Simulation summary

DFT-HSE06 predicts that ScGe2NbO6 (Amm2) has a computed Eg^dir of 4.110 eV.
PET-OMat-S+D3(BJ) (machine-learned potential) predicts that trigonal Hg₃SSeTe (P3m1) has a bulk elastic modulus of 45 GPa.
As measured, KIO3 (P1) has a volume of 17.76 Å³/atom (diffraction). PBEsol+D3(BJ) predicts that rhombohedral potassium iodate (started as R3m) has an atomic volume of 16 A^3/atom.
r²SCAN+D3(BJ) gives orthorhombic CuF₂ (copper(II) fluoride) (Pbca) (+1% uniaxial strain along [100]) (remark: doubtful) a c of 5.454 angstrom.
DFT-PBE predicts that Fe2PCl (P4mm) (remark: doubtful: it includes the strain energy of another functional's geometry) has an E_form of 0.0 eV per atom.
DFT-r2SCAN gives tetragonal CuO (cupric oxide) (P4₂/mmc) (on the lattice of AgO) a C44 of -18.63 GPa.
Experiment gives LiO4Cl (Pnma) a formation enthalpy of -368.6 kJ/mol, or -0.6367 eV/atom. DFT-PBE predicts that orthorhombic LiO₄Cl (Cmcm) (remark: doubtful: it includes the strain energy of another functional's geometry) has an E_form of -0.5 eV per atom.
DFT-PBE predicts that monoclinic MgCdZn₂Te₄ (Pm) (-2.25% biaxial strain in the (001) plane, other dimensions held) has a mean distance to the closest neighbouring atom of 2.678 angstrom, a minimum first-shell coordination distance d_min of Zn of 2.644 angstrom and a longest Zn–X distance (X = first-shell neighbor) of 2.656 angstrom.
SevenNet-l3i5 (machine-learned potential) gives rhombohedral Y₂LuScO₆ (R3) (R3 order with 54% unlike pairs) a total energy with respect to the R3 configuration with 100% unlike-atom pairs of 4.916 meV per atom.
B3PW91 predicts that tetragonal Al₄P₂AsSb (P4̄2m) has a computed bandgap of 1.7 eV.
Experimentally, Al (Fm-3m) at ambient pressure has a volume of 16.60 Å³/atom (diffraction). DFT-PBE predicts that cubic Al (aluminum) (Ia3̄) (at 2.5 GPa) has an atomic volume of 23 A^3/atom.
rev-vdW-DF2 gives orthorhombic CrAlO₂Cl₂ (Pmm2) (+1.5% uniaxial strain along [010]) a unit-cell edge length a of 3.150 angstrom, a cell length b of 3.827 angstrom, a c of 7.719 angstrom, a calculated density of 3.246 g cm⁻³, a mean distance to the closest neighbouring atom of 2.076 angstrom and a minimum first-shell coordination distance d_min of Cl of 2.312 angstrom.
DFT-PBE predicts that trigonal HfMoN₂ (P3̄m1) has a lowest optical phonon frequency at Γ (imaginary shown as negative) of 147.2 cm⁻¹.
DFT-PBEsol predicts that orthorhombic CaBiI (Fmmm) has a density of states N(E) averaged over approximately EF ± 0.2 eV of 0.305 states/eV per atom.
DFT-PBEsol predicts that tetragonal Li₂BiSbO₆ (P4/m) (on the lattice of Li2TaSbO6) has a computed bandgap of 0.3 eV.
HSE06@PBE gives a sheet of ZrSnS₄ a computed Eg^dir of 1.890 eV.
AM05 predicts that monoclinic Tl₂CO₃ (thallium carbonate) (C2/m) (+3% biaxial strain in the (010) plane) (remark: doubtful) has an electron effective mass m* of 0.55 mₑ.
PET-OMat-S (machine-learned potential) predicts that HfVNbN3 (Imm2) (at 16 GPa) has an atomic volume of 10 A^3/atom.
GFN1-xTB (tight binding) predicts that TiSi4C5 (Imm2) has a computed Eg^dir of 1.000 eV.
r²SCAN+SOC predicts that trigonal LaIn₂N₃ (P3̄m1) (P3m1 order with 17% unlike pairs) has a total energy with respect to the P3̄m1 configuration with 33% unlike-atom pairs of 31.18 meV per atom.
DFT-PBE gives Ti2TaNbRu4 (P4/mmm) (+1.6% biaxial strain in the (001) plane) (remark: doubtful) a density of states N(E) averaged over approximately EF ± 0.2 eV of 0.829 states/eV per atom and an E(ε) − E(0) of 7.495 meV per atom.
PBE+D3 gives In3Ga4AlP8 (Pm) an electron effective mass m* of 0.09 mₑ.
Stillinger-Weber (force field) predicts that trigonal Hg₃STe₂ (P3m1) (+0.75% uniaxial strain along [0001]) has an E(ε) − E(0) of 0.286 meV per atom and a uniaxial tensile stress (negative in compression) of 0.400 GPa.
r²SCAN+D3(BJ) predicts that SnPtS2Se2 (P3m1) (+1.2% uniaxial strain along [1-100]) has an avg. transverse strain εT of -0.400 %.